Relaxed structures from a DFT study of α-Ga2O3 (R-3c) with Mo on 3.12% of the Ga sites (1.3×10²¹ cm⁻³); periodic array of neutral dopants, at the undoped r2SCAN lattice

They can include metastable forms, forms that only their symmetry keeps from distorting, and reference structures, such as a clean host or a free molecule. Many lattices were held, and may come from another functional.

A doped cell (31 Ga, 1 Mo and 48 O atoms, net moment 3 μB), relaxed in r2SCAN on the undoped crystal's lattice:
80
Lattice="4.9855 8.6352 0 4.9855 -8.6352 0 -4.9855 -2.8784 -8.9624" pbc="T T T"
Ga 0.004 -8.635 -8.665
Ga -2.49 -4.321 -8.665
Ga 2.492 -4.317 -8.665
Ga 0.002 -0.001 -8.615
O 0.981 -10.08 -7.847
O 0.756 -7.067 -7.839
O -1.509 -5.757 -7.838
O 3.47 -5.749 -7.828
O 0.758 -4.449 -7.838
O -1.74 -2.758 -7.827
O 3.255 -2.748 -7.846
O 0.987 -1.439 -7.841
O -1.737 -0.135 -7.841
O 3.26 -0.13 -7.828
O 0.754 1.572 -7.841
O 0.755 4.191 -7.846
Ga 2.488 -7.2 -7.02
Ga 0.006 -2.882 -7.02
Ga 4.987 -2.88 -7.017
Ga 2.495 1.444 -7.02
Ga 0.001 -5.757 -6.412
Ga -2.49 -1.451 -6.425
Ga 2.503 -1.433 -6.425
Ga -0.009 2.882 -6.425
O 1.747 -8.518 -5.628
O 1.739 -5.889 -5.598
O -0.753 -4.187 -5.596
O 4.226 -4.183 -5.603
O 1.52 -2.864 -5.626
O -0.752 -1.567 -5.604
O 4.238 -1.568 -5.603
O 1.734 0.13 -5.604
O -0.979 1.434 -5.605
O 4.004 1.438 -5.599
O 1.723 2.746 -5.627
O 1.512 5.749 -5.603
Ga 2.49 -4.303 -4.786
Ga 0.001 -0.001 -4.774
Ga 5.002 -0.005 -4.787
Ga 2.484 4.306 -4.786
Ga 2.518 -7.203 -4.201
Ga -0.005 -2.856 -4.201
Ga 4.988 -2.879 -4.186
Ga 2.478 1.42 -4.201
O 3.483 -8.643 -3.365
O 3.25 -5.627 -3.36
O 5.942 -4.311 -3.356
O 1.043 -4.232 -3.402
O 3.27 -2.989 -3.355
O 0.76 -1.299 -3.364
O 5.752 -1.336 -3.355
O 3.477 -0.001 -3.359
O 5.788 1.213 -3.403
O 0.747 1.305 -3.364
O 3.146 3.015 -3.402
O 3.251 5.625 -3.358
Ga 4.985 -5.764 -2.538
Ga 2.489 -1.435 -2.538
Ga 7.488 -1.44 -2.538
Mo 4.987 2.877 -2.484
Ga 2.531 -4.289 -1.953
Ga 4.994 -0.047 -1.953
Ga 2.451 4.333 -1.952
Ga 0.002 0 -1.947
O 4.237 -7.067 -1.12
O 4.245 -4.447 -1.113
O 1.735 -2.748 -1.116
O 6.716 -2.739 -1.111
O 4.001 -1.452 -1.111
O 1.736 -0.135 -1.12
O 6.727 -0.127 -1.117
O 4.225 1.504 -1.075
O 1.514 2.872 -1.118
O 6.557 2.905 -1.075
O 4.18 4.224 -1.075
O 4.005 7.202 -1.119
Ga 4.987 -2.879 -0.281
Ga 2.48 1.428 -0.285
Ga 7.497 1.431 -0.284
Ga 4.986 5.775 -0.284
